First-principles data

vdW-DF-cx predicts that Cd3SSeTe [Cm] (remark: doubtful) has a directional harmonic mean hole mass ⟨1/m_h*⟩⁻¹ of 0.168 m_0.
r²SCAN predicts that hexagonal close-packed Ir has an average DOS within approximately ±0.4 eV of the Fermi level of 1.155 states/eV per atom.
PBE gives hexagonal BiCd2Cl [P-6m2, #187] a mass per unit volume of 5.856 g/cm^3, an average nearest-neighbor distance of 2.916 Å, a lattice parameter a of 5.051 Å, a c-axis length of 6.023 Å and an average distance from Bi to its 4 nearest neighbors of 2.940 Å.
PBE+D3(BJ) predicts that trigonal Hf2S2TeSe [P3m1, #156] (3:3 superlattice) has a formation energy of -1.38 eV atom⁻¹.
HSE06 predicts that an atomically thin sheet of WTe2 (bilayer, 0° twist, Te at the hollow site) has a computed direct band gap of 1.579 eV.
PET-MAD-S 1.6+D3(BJ) (machine-learned potential) predicts that tetragonal AlPS2Se2 [P-4, #81] has a formation energy of -0.62 eV atom⁻¹.
PBEsol predicts that ε-Ti2N (remark: doubtful: it includes the strain energy of another functional's geometry) has a formation energy of -1.47 eV atom⁻¹. As measured, it has a formation enthalpy of -397.4 kJ/mol (handbook value quoted as experimental).
RPBE+D3 predicts that a sheet of InGaSSe (two layers, parallel, Se over S) (remark: doubtful) has an electron affinity χ of 5.01 eV.
LDA (VWN) gives an atomically thin sheet of PbBr2 (two monolayers stacked with a 180° twist, bromine above lead) a computed band gap of 2.51 eV.
PBE predicts that β-GaN has an electron band mass of 0.13 m_0. When it is measured, the electron mass is 0.15 m_e (zincblende).
PBEsol predicts that tetragonal PbZrBa2O6 [P4/mmm, #123] (1:1 superlattice) (remark: doubtful: it includes the strain energy of another functional's geometry) has a formation energy of -2.58 eV atom⁻¹.
PET-MAD-S 1.6 (machine-learned potential) predicts that Hg2SSe [P-4m2] has a formation energy of -0.24 eV atom⁻¹.
MACE-MPA-0 (machine-learned potential) predicts that monoclinic YLaH2O4 [Pm, #6] (1:1 superlattice) has an average volume per atom of 12.5 Å³ per atom.
PBEsol predicts that trigonal Cu2NiCo [P3m1, #156] has an average DOS within approximately ±0.4 eV of the Fermi level of 0.877 states/eV per atom, a spin polarisation in the vicinity of the Fermi level of -59.77 % and a largest single-site spin moment (m_max) of 1.769 μB.
PET-MAD-S 1.6 (machine-learned potential) predicts that Pb4C2SiGe [Pm] (1 + 1 superlattice) has a compression modulus of 55 GPa.
PBE predicts that orthorhombic Pt2GeSi [Pmc21, #26] has an average DOS within approximately ±0.4 eV of the Fermi level of 0.264 states/eV per atom.
LDA gives monoclinic ZrBr2Cl2 [P2, #3] (2:2 superlattice) an average volume per atom of 27.7 Å³ per atom.
MACE-MPA-0+D3(BJ) (machine-learned potential) gives cubic Ag2O [Pn-3m, #224] a formation energy of -0.10 eV atom⁻¹. Experiment gives it a formation enthalpy of -31.05 kJ/mol (298.15 K).
r²SCAN+rVV10 predicts that WSTe [R3m] (remark: doubtful: it includes the strain energy of another functional's geometry) has a formation energy of -0.45 eV atom⁻¹.
PBE+D3(BJ) gives hexagonal ZrHfBr3Cl3 [P-62m, #189] (2:2 superlattice) a mass per unit volume of 4.522 g/cm^3, an average nearest-neighbor distance of 2.580 Å, a lattice parameter a of 6.569 Å, a c-axis length of 12.10 Å, an average distance from Zr to its 8 nearest neighbors of 2.721 Å and an average distance from Hf to its 8 nearest neighbors of 2.704 Å.
LDA predicts that ThSiTe [I4/mmm] has an average DOS within approximately ±0.4 eV of the Fermi level of 0.296 states/eV per atom.
PBEsol gives MgZnCd2Te4 [Pmm2] (1 + 1 superlattice) a directional harmonic mean hole mass ⟨1/m_h*⟩⁻¹ of 0.211 m_0, a G_Hill of 15.27 GPa, a Young's modulus (Voigt–Reuss–Hill average) of 40.86 GPa, a Poisson's ratio ν_H in the Hill approximation of 0.338, an isotropic aggregate V_P of 3.433 km s⁻¹ and a polycrystalline shear wave velocity of 1.699 km s⁻¹.
PET-OMat-S (machine-learned potential) predicts that ErThAu2 [Pmma] (1 + 1 superlattice) has an average volume per atom of 25.1 Å³ per atom.
GW (G0W0@PBE) predicts that wurtzite AlN has a computed band gap of 5.77 eV. Measurements on it find a band gap of 6.28 eV (wurtzite, 300 K).